Crystal & Space group & Case & Theory & Remark & Total magnetic moment per atom [μB/atom] & experiment \\
\hline
BaEuCu2Se2F2 & P4mm & +2% biaxial strain in the (001) plane, other dimensions held & r2SCAN & - & 0.88 & - \\
CaPdMn & Imma & - & PBEsol & not the ground state & 1.22 & - \\
Co$_{2}$Pd$_{3}$Fe & Pmm2 & - & r2SCAN & - & 1.34 & - \\
FeIrPtGa & F$\bar{4}$3m & at the lattice parameters of FeIrNiGa & r²SCAN+rVV10 & - & 0.89 & - \\
Re4Fe2PtPd3 & P4mm & on the lattice of Re4Fe2PtNi3 & vdW-DF-cx & - & 0.28 & - \\
CoNi$_{3}$Ag$_{2}$ & P3m1 & - & PBEsol & - & 0.57 & - \\
Cr$_{4}$SiC$_{2}$P & P$\bar{6}$m2 & at the lattice parameters of Nb$_{4}$SiC$_{2}$P & r2SCAN & - & 1.32 & - \\
MnPtSeS$_{3}$ & Cm & - & TASK & - & 0.51 & - \\
W$_{4}$Mn$_{3}$ & R$\bar{3}$m & - & r²SCAN+rVV10 & - & 1.01 & - \\
HfTi2Cr2N5 & R3m & -3.6% biaxial strain in the (10-10) plane, other dimensions held & r2SCAN & - & 0.44 & - \\
VZnGa & P6$_{3}$/mmc & under 3 GPa pressure & PBEsol+SOC & - & 0.33 & - \\
CrSCl & P3m1 & under 4 GPa pressure & HSE06 & - & 1.00 & - \\
EuOBr & P4/nmm & +0.8% axial strain in the [001] direction & rev-vdW-DF2 & - & 2.00 & - \\
O3-LiCrO$_{2}$ & - & -0.8% axial strain in the [0001] direction & PBEsol & not the ground state & 0.75 & - \\
BaCo$_{6}$As$_{2}$ & P4/mmm & - & r2SCAN & - & 1.08 & - \\
Fe$_{4}$IrGa$_{5}$ & P4/mmm & - & rSCAN & - & 0.77 & - \\
VZr$_{2}$Pt$_{2}$S$_{10}$ & P$\bar{3}$m1 & - & rev-vdW-DF2 & - & 0.07 & - \\
TiCo$_{5}$Al$_{4}$ & P4/mmm & +2% axial strain in the [110] direction & PBEsol & - & 0.05 & - \\
KNaLiNiO$_{2}$ & I$\bar{4}$m2 & - & HSE06 & - & 0.17 & - \\
L10 CoPt & P4/mmm & +1% uniaxial strain along [001], other dimensions held & HSE06 & - & 1.26 & unstrained CoPt (P4/mmm): net moment 1.2 μB/atom \\
Y$_{5}$Mo$_{2}$O$_{12}$ & C2/m & +1.5% axial strain in the [100] direction & r2SCAN & - & 0.05 & - \\
ZrV2O6 & Cm & spins up-up-down & WC & - & 0.08 & - \\
NbMo$_{2}$CrN$_{2}$ & P4mm & under biaxial strain of +3% in the (001) plane, other dimensions fixed & PBEsol & - & 0.34 & - \\
Fe$_{2}$Co & P$\bar{3}$m1 & under biaxial strain of -1.2% in the (0001) plane & TM & - & 2.29 & - \\